First-principles data

We ran HSE06 hybrid DFT on francium bismuth chloride (FrBiCl14) (P1, No. 1) and found that its calculated direct gap Eg^dir is 3.51 eV, its calculated SOC-corrected band gap is 3.35 eV and its calculated smallest same-k valence-to-conduction gap with SOC is 3.42 eV.
We ran HSE06 hybrid DFT on C16H15Cl2NO2S (P-1, No. 2) and found that its calculated direct gap Eg^dir is 4.77 eV and its calculated SOC-corrected band gap is 4.74 eV.
When rubidium tetrathiophosphate (Pnma, No. 62) is calculated with HSE06 hybrid DFT, the calculated direct gap Eg^dir is 4.08 eV and the calculated SOC-corrected band gap is 4.08 eV.
When kröhnkite (Na2Cu(SO4)2·2H2O) is calculated with HSE06 hybrid DFT, the calculated direct gap Eg^dir is 4.24 eV.
We ran HSE06 hybrid DFT on CrKAs2O7 (P-1, No. 2) and found that its calculated direct gap Eg^dir is 4.91 eV.
When GeO2 (C2/c) is calculated with HSE06 hybrid DFT, the calculated direct gap Eg^dir is 5.71 eV and the calculated SOC-corrected band gap is 5.56 eV. In the lab, GeO2 (rutile, P42/mnm) shows a band gap of 4.68 eV (10 K, optical absorption) and a band gap of 4.6 eV.
When Tl6SI4 (P4/mnc, No. 128) is calculated with HSE06 hybrid DFT, the calculated direct gap Eg^dir is 2.01 eV, the calculated SOC-corrected band gap is 1.78 eV and the calculated smallest same-k valence-to-conduction gap with SOC is 1.78 eV. In experiments on it, the band gap is 2.1 eV and the band gap is 2.04 eV (direct).
We ran r2SCAN+U+rVV10 on scandium chromium chloride (ScCrCl6) (C2, No. 5) and found that its calculated direct gap Eg^dir is 2.91 eV.
When elpasolite EuKCs2F6 is calculated with r2SCAN meta-GGA, the calculated direct gap Eg^dir is 1.00 eV.
When rubidium chromium titanium selenide (Rb2Cr2TiSe6) (C2/m, No. 12) is calculated with HSE06 hybrid DFT, the calculated direct gap Eg^dir is 1.38 eV.
We ran r2SCAN meta-GGA on KCe2PaO6(O2) (P2/m) and found that its calculated direct gap Eg^dir is 1.52 eV and its calculated SOC-corrected band gap is 1.33 eV.
We ran r2SCAN+U on YAcCr2O8 (F222) and found that its calculated direct gap Eg^dir is 0.51 eV and its calculated SOC-corrected band gap is 0.44 eV.
We ran HSE06 hybrid DFT on Cr2N9H24I3 (P63/mmc, No. 194) and found that its calculated direct gap Eg^dir is 4.78 eV and its calculated SOC-corrected band gap is 4.77 eV.
We ran HSE06 hybrid DFT on Re3S4Br (P21/c) and found that its calculated direct gap Eg^dir is 2.50 eV, its calculated SOC-corrected band gap is 2.40 eV and its calculated smallest same-k valence-to-conduction gap with SOC is 2.42 eV. Measurements on Re3S4Br (phase not stated) find an optical gap of 1.7 eV (single crystal, probably indirect transition, p-type, in 0.5 M H2SO4, photocurrent action spectrum).
When C12H12I3N2Sb (P-1, No. 2) is calculated with r2SCAN+rVV10, the calculated direct gap Eg^dir is 2.34 eV and the calculated SOC-corrected band gap is 2.23 eV.
When C4H7N3O4S (P21/c, No. 14) is calculated with r2SCAN+rVV10, the calculated direct gap Eg^dir is 3.32 eV.
We ran HSE06 hybrid DFT on Li4IBrCl2 (Pmn21) and found that its calculated direct gap Eg^dir is 5.95 eV, its calculated SOC-corrected band gap is 5.73 eV and its calculated smallest same-k valence-to-conduction gap with SOC is 5.73 eV.
We ran HSE06 hybrid DFT on Cs2DyCl5 (Pnma) (remark: 4f levels left out) and found that its calculated direct gap Eg^dir is 6.15 eV.
We ran GW (G0W0 from r2SCAN) on tilasite (CaMgAsO4F) and found that its calculated direct gap Eg^dir is 7.78 eV, its quasiparticle residue at the top of the valence band is 0.80, its quasiparticle weight at the conduction band minimum is 0.85, its calculated SOC-corrected band gap is 7.79 eV and its calculated smallest same-k valence-to-conduction gap with SOC is 7.79 eV.
When cesium cadmium sulfide (Cs2Cd2S3) (C2/m, No. 12) is calculated with HSE06 hybrid DFT, the calculated direct gap Eg^dir is 2.47 eV and the calculated SOC-corrected band gap is 2.47 eV.
We ran r2SCAN+rVV10 on calcium magnesium antimonide (CaMg5Sb4) (P-3m1, No. 164) and found that its calculated direct gap Eg^dir is 1.79 eV and its calculated SOC-corrected band gap is 0.61 eV.
We ran r2SCAN meta-GGA on cesium lanthanum cerium oxide (Cs2La2CeO6) (C2/m, No. 12) and found that its calculated direct gap Eg^dir is 2.69 eV.
When manganese(IV) fluoride (Cmce, No. 64) is calculated with HSE06 hybrid DFT, the calculated direct gap Eg^dir is 3.16 eV.
When HfCaGe2O7 (C2, No. 5) is calculated with HSE06 hybrid DFT, the calculated direct gap Eg^dir is 5.89 eV, the calculated SOC-corrected band gap is 5.89 eV and the calculated smallest same-k valence-to-conduction gap with SOC is 5.89 eV.
We ran HSE06 hybrid DFT on NdCs3Sb2O6 (P-3m1, No. 164) (remark: 4f levels left out) and found that its calculated direct gap Eg^dir is 3.95 eV, its calculated SOC-corrected band gap is 3.89 eV and its calculated smallest same-k valence-to-conduction gap with SOC is 3.90 eV.
When KAgS (Pnma) is calculated with HSE06 hybrid DFT, the calculated direct gap Eg^dir is 3.31 eV and the calculated SOC-corrected band gap is 3.23 eV.
When calcium amidoborane (C2, No. 5) is calculated with HSE06 hybrid DFT, the calculated direct gap Eg^dir is 5.81 eV and the calculated SOC-corrected band gap is 5.18 eV.
We ran HSE06 hybrid DFT on C22H36N4O8 (P-1, No. 2) and found that its calculated direct gap Eg^dir is 4.90 eV and its calculated SOC-corrected band gap is 4.90 eV.
When calcium silver ruthenium fluoride (CaAg2RuF8) (P2/m, No. 10) is calculated with HSE06 hybrid DFT, the calculated direct gap Eg^dir is 2.13 eV.
When tetrafluorobenzene (P21/c, No. 14) is calculated with HSE06 hybrid DFT, the calculated direct gap Eg^dir is 5.33 eV and the calculated SOC-corrected band gap is 4.94 eV.
We ran HSE06 hybrid DFT on C24H30N4O6P2 (P-1, No. 2) and found that its calculated direct gap Eg^dir is 3.98 eV and its calculated SOC-corrected band gap is 3.96 eV.
We ran r2SCAN+U on V5O10B2 (P21212, No. 18) and found that its calculated direct gap Eg^dir is 0.62 eV.